Nb3V4 (space group I4/mmm, no. 139); HSE; D(E) averaged from about 0.2 eV below to about 0.2 eV above E_F: 1.184 states/eV per atom
BaCuGe (space group P-6m2, no. 187); GGA-PBEsol; D(E) averaged from about 0.2 eV below to about 0.2 eV above E_F: 0.832 states/eV per atom; mean Fermi velocity ⟨v_F⟩: 3.493 10⁵ m/s; directionally averaged bare plasma frequency: 4.190 eV; ab-plane unscreened plasma frequency: 5.011 eV; Drude plasma energy ħω_p along the c axis: 1.563 eV; direction-averaged ρλ: 16.21 10⁻¹⁶ Ω m²
WRuCoNi (space group Pmmm), +3% biaxial strain in the (001) plane, other dimensions held; rev-vdW-DF2; D(E) averaged from about 0.2 eV below to about 0.2 eV above E_F: 0.811 states/eV per atom; mean Fermi velocity ⟨v_F⟩: 2.574 10⁵ m/s; degree of spin polarisation around E_F: -31.35 %; maximum local spin moment: 0.639 μB
CaNi2As2 (space group P-3m1); r²SCAN; D(E) averaged from about 0.2 eV below to about 0.2 eV above E_F: 0.583 states/eV per atom; directionally averaged bare plasma frequency: 4.755 eV; ab-plane unscreened plasma frequency: 5.282 eV; Drude plasma energy ħω_p along the c axis: 3.467 eV; direction-averaged ρλ: 11.93 10⁻¹⁶ Ω m²; bulk resistivity × MFP, basal plane: 9.717 10⁻¹⁶ Ω m² [experiment: CaNi2As2 (I4/mmm): plasma energy = 4.34 eV (single crystal, in the basal plane, 300 K, ab-plane reflectance)]